Simulation summary

According to GFN1-xTB (tight binding), TaMo2NbS8 in P-6m2 (at a pressure of 1 GPa) has an atomic volume of 16.9 Å3/atom.
According to DFT (LDA), KCuTiN2 in P-4m2 has an atomic volume of 14.9 Å3/atom.
According to DFT (PBEsol), Ti4CN3 in C2/m has a density of states within about 0.2 eV of the Fermi energy of 0.358 states/eV per atom.
According to DFT (PBEsol), Pd7Co2Fe3 in P-4m2 has a mass density of 10.74 g/cm³, a mean nearest-neighbor separation of 2.627 Å, a unit cell dimension a of 3.764 Å, a unit cell dimension c of 11.25 Å and a mean distance between the palladium site and the 12 closest atoms of 2.664 Å.
At the DFT (r2SCAN) level, SrRuO3 in Imma shows a density of states within about 0.4 eV of the Fermi energy of 0.274 states/eV per atom, a near-EF spin polarization of -83.66 % and a largest atomic spin magnetic moment of 1.125 μB. In experiments on SrRuO3 (perovskite, Pnma), the ordered moment is 1.4 μB (for Ru, neutron diffraction).
At the DFT (r2SCAN) level, SbVBr8 in P2 ((010) in-plane biaxial strain of -4.5%, no out-of-plane cell relaxation) shows a calculated Eg (direct) of 0.165 eV.
At the r²SCAN+rVV10 level, GaInSc2O6 in P-6m2 shows a calculated band gap of 2.95 eV.
At the DFT (PBE) level, Mg2SnGeN4 in Pc shows a CBM effective mass of 0.21 m0.
According to HSE06@PBE, a sheet of Mo2SSe3 has a calculated band gap of 2.11 eV.
At the AM05 level, B20 MnSi in P213 (+1.6% uniaxial strain along [111]) (remark: doubtful) shows an atomic volume of 11.2 Å3/atom. In the lab, unstrained MnSi (P213) shows a volume of 11.82 Å³/atom (diffraction).
According to DFT (PBE), ordered Mg0.375Zn0.625O in P3m1 (+3% shear deformation between [11-20] and [0001]) has a harmonic mean of the directional hole effective masses of 0.907 m0.
At the r²SCAN+rVV10 level, Si2CGe in P-6m2 shows a formation energy per atom of 1.26 eV per atom.
According to hybrid DFT (HSE06), BiFeO2S in P4mm (+4.5% uniaxial strain along [110]) has a largest atomic spin magnetic moment of 3.905 μB.
At the DFT (r2SCAN) level, Ni3Co3Fe2 in P-4m2 shows a density of states within about 0.2 eV of the Fermi energy of 0.624 states/eV per atom, a near-EF spin polarization of -60.08 % and a largest atomic spin magnetic moment of 2.966 μB.
At the DFT (PBEsol) level, V2CuO6 in P-1 shows a unit cell dimension a of 3.589 Å, a b of 4.933 Å, a unit cell dimension c of 6.700 Å, a mass density of 3.869 g/cm³, a mean nearest-neighbor separation of 1.734 Å and a shortest V–neighbor distance in the first coordination shell of 1.661 Å. When V2CuO6 (P-1) is measured, a = 9.168, b = 3.543, c = 6.478 Å (triclinic, crystal structure determination, on the paper's own axes).
At the DFT (PBEsol) level, MnTiCa2O6 in Fm-3m (remark: not the ground state) shows a formation energy per atom of -2.80 eV per atom.
According to DFT (PBEsol), Nb3AsP2 in Cm (Cm order with 25% unlike pairs) has a density of states within about 0.4 eV of the Fermi energy of 0.268 states/eV per atom and an energy relative to the Cm ordering with 42% unlike pairs of -4.340 meV/atom.
At the DFT (PBEsol) level, MgZnO2 in I41/amd (+1% uniaxial strain along [100]) shows an ε(0) of 16.2.
According to DFT (r2SCAN), Sn2CuAu in Pnnm has a unit cell dimension a of 5.271 Å, a b of 7.294 Å, a unit cell dimension c of 4.346 Å, a mass density of 9.897 g/cm³, a mean nearest-neighbor separation of 2.687 Å and a shortest Cu–neighbor distance in the first coordination shell of 2.636 Å.
At the DFT (r2SCAN) level, 3R-MoSSe (remark: doubtful: it includes the strain energy of another functional's geometry) shows a formation energy per atom of -0.86 eV per atom.
According to DFT (PBE), AuScF4 in R-3m has a formation energy per atom of -2.57 eV per atom.
According to PBE+D3(BJ), CuS2 in Pa-3 (started as Pa-3) has an atomic volume of 15.7 Å3/atom. Measurements on it find a volume of 16.17 Å³/atom (diffraction).
At the DFT (r2SCAN) level, WCaBa2O6 in I4/m ((110) plane strained biaxially by -1.5%) shows an atomic volume of 14.6 Å3/atom. Experiment gives unstrained WCaBa2O6 (I4/m) a volume of 14.76 Å³/atom (diffraction).
According to WC, antiperovskite TlY3C in Pm-3m has a formation energy per atom of -0.57 eV per atom.
At the DFT (PBE) level, Au shows a density of states within about 0.2 eV of the Fermi energy of 0.291 states/eV per atom and a Fermi-surface average of vF of 13.29 10⁵ m/s.
At the DFT (LDA) level, SnCoCu2Se4 in Fmm2 (+1.5% uniaxial strain parallel to [001]) shows a density of states within about 0.4 eV of the Fermi energy of 0.549 states/eV per atom and a largest atomic spin magnetic moment of 1.731 μB.
According to PBE+U, V2CaSi2O8 in P-3c1 has a formation energy per atom of -2.98 eV per atom.
At the DFT (PBE) level, RuPbO4 in Cmmm shows a density of states within about 0.4 eV of the Fermi energy of 0.381 states/eV per atom and a largest atomic spin magnetic moment of 1.045 μB.
At the WC level, Co3Fe5 in Im-3m shows a calculated band gap of 0.00 eV.
At the DFT (LDA) level, HgPbS2 in Amm2 shows a density of states within about 0.2 eV of the Fermi energy of 0.366 states/eV per atom and a Fermi-surface average of vF of 3.936 10⁵ m/s.
At the DFT (PBE) level, Ni3PtGe4 in Pm ((100) plane strained biaxially by -1%) shows an atomic volume of 14.4 Å3/atom.
At the DFT (PBEsol) level, Co2As in P4/nmm shows an atomic volume of 11.8 Å3/atom. In experiments on Co2As (P-62m), the volume is 12.40 Å³/atom (diffraction).